[r2SCAN+rVV10] ScGa3N4 (scandium gallium nitride) (Cm): bulk modulus B = 181 GPa
[RPA on RPBE's orbitals, for r2SCAN+rVV10's lowest face] zinc-blende BePo: E_surf (RPA) = 0.50 J/m²
[the study of adsorption in HSE06+D4 (starting from r2SCAN's structures)] Zr4GaN2 (zirconium gallium nitride) (Cmcm), (130) slab: adsorption energy ΔE_H calculated with HSE06+D4 = -1.63 eV, adsorption energy ΔE_N calculated with HSE06+D4 = -2.62 eV, HSE06+D4 adsorption energy difference (H minus N) = 0.99 eV
[the study of adsorption in HSE06 (starting from r2SCAN's structures)] CaAg4Al2 (I4/mmm), (110) surface: E_ads of COOH (HSE06) = -1.20 eV, COOH adsorption energy minus HCOO adsorption energy with the HSE06 hybrid functional = 1.439 eV, E_ads of HCOO (HSE06) = -2.64 eV
[r²SCAN] SrIr2O6 (strontium iridium oxide) (Pnma): heat of formation = -1.39 eV/atom
[r2SCANh] BiCu2Mg28AlO32 (Cmmm): computed band gap = 2.27 eV
[r2SCAN+rVV10] BiMnO3 (C2/c): maximum on-site magnetic moment = 3.79 μB, saturation magnetic polarisation J_s = 0.78 T, magnetic energy difference ΔE = E_other − E_FM (lowest-energy other order) = 52 meV per magnetic atom [observed: saturation moment per atom 0.784 μB (monoclinic distorted perovskite, magnetization); BiMnO3 (monoclinic perovskite, C2): ordered moment 3.2 μB (for Mn, 20 K, neutron powder diffraction)]
[DD-r2SCANH with spin-orbit coupling] Cu2MgSiTe4 (I-4): excess of the smallest direct bandgap over the fundamental bandgap at the DD-r2SCANH level = 0.18 eV
[RPA, on RPBE's structures] MgNi2Si2 (magnesium nickel silicide) (Cmcm), (001) slab: adsorption energy of CO in the random phase approximation = -0.29 eV
[r²SCAN] YNiGe2 (yttrium nickel germanide) (Cmcm): crystal density = 6.91 g/cc, formation energy with respect to competing phases = -16 meV/atom, cohesive energy E_c = 4.87 eV/atom, total DOS at the Fermi energy = 0.39 per eV per atom
[r2SCAN+rVV10] GeI2Br (C2/m): net magnetic moment μ = 0.00 μB per atom
[r2SCAN+rVV10] AuIrTe4 (gold iridium telluride) (P2/m): net magnetic moment μ = 0.00 μB per atom